{"compound": "sillimanite (Al2SiO5)", "space_group": "#62", "system": "+0.8% biaxial strain in the (100) plane", "method": "rigid-ion Morse (force field)", "cell volume per atom [Å³ per atom]": 10.1, "observed": "unstrained Al2SiO5 (Pnma): volume 10.37 Å³/atom (diffraction)"}
{"compound": "InNiCu2", "space_group": "#216", "method": "PET-OMat-S (machine-learned potential)", "cell volume per atom [Å³ per atom]": 13.8}
{"compound": "La2Ni2Ga3Al", "space_group": "Amm2", "system": "-1.5% biaxial strain in the (010) plane", "method": "GGA-PBE", "cell volume per atom [Å³ per atom]": 20.0}
{"compound": "W2TaO8", "space_group": "#65", "method": "PW91", "cell volume per atom [Å³ per atom]": 11.9}
{"compound": "Mo2W2Se5Te3", "space_group": "#156", "system": "-3% uniaxial strain along [11-20]", "method": "rev-vdW-DF2", "cell volume per atom [Å³ per atom]": 21.9}
{"compound": "ZnCuS2", "space_group": "#115", "system": "-1% biaxial strain in the (110) plane", "method": "SevenNet-l3i5 (machine-learned potential)", "cell volume per atom [Å³ per atom]": 18.8}
{"compound": "Zr2As2S", "space_group": "P63/mmc", "method": "GGA-PBE", "cell volume per atom [Å³ per atom]": 24.6}
{"compound": "Zn4SeTe3", "space_group": "Pm", "method": "DFT-LDA", "cell volume per atom [Å³ per atom]": 25.9}
{"compound": "vacancy-ordered double perovskite SnRb2Br6", "space_group": "#225", "method": "PBEsol+D3", "cell volume per atom [Å³ per atom]": 33.1}
{"compound": "B2 CdCa", "space_group": "#221", "method": "PW91", "cell volume per atom [Å³ per atom]": 28.2}
{"compound": "Ga3AlP4", "space_group": "Amm2", "system": "at 1.5 GPa", "method": "rSCAN", "cell volume per atom [Å³ per atom]": 20.2}
{"compound": "Zn2Cd2S3Se", "space_group": "#156", "method": "GGA-PBEsol", "cell volume per atom [Å³ per atom]": 22.7}